{"formula": "θ-tantalum nitride", "xc": "DFT (r2SCAN)", "ΔE_f [eV/atom]": -1.3, "measured": "TaN (hexagonal): formation enthalpy -252.5 kJ/mol, or -1.308 eV/atom"}
{"formula": "CuPd₂Zn", "sg": "P4/mmm, no. 123", "case": "spin-restricted", "xc": "DFT (r2SCAN)", "ΔE_f [eV/atom]": -0.4}
{"formula": "cubic lithium bismuthide", "xc": "HISS", "computed electronic band gap at the HISS level [eV]": 1.00, "computed HISS minimum direct gap minus fundamental gap [eV]": 0.94, "measured": "band gap 0.7 eV (thermal gap)"}
{"formula": "MnCl₂ (manganese(II) chloride)", "sg": "Pnnm, no. 58", "xc": "r2SCAN+U+rVV10", "computed energy band gap [eV]": 4.0}
{"formula": "Hg₃I₂S₂", "sg": "I2₁3, no. 199", "xc": "HSE06+D3", "computed min. direct gap [eV]": 2.61, "density ρ [g cm⁻³]": 7.11, "energy relative to competing phases [meV per atom]": 5, "measured": "Hg3I2S2 (phase not stated): density 6.76 g/cm³ (powder)"}
{"formula": "LaNiO₃", "sg": "R3̄c, no. 167", "xc": "DFT (r2SCAN)", "K_0 [GPa]": 186, "measured": "bulk modulus 188 GPa (powder, room-temperature measurement)"}
{"formula": "Cl₄CuFe", "sg": "I4̄, no. 82", "xc": "DFT (r2SCAN)", "average volume per atom [A^3/atom]": 25}
{"formula": "beta-sodium azide", "xc": "DFT (r2SCAN)", "average volume per atom [A^3/atom]": 14}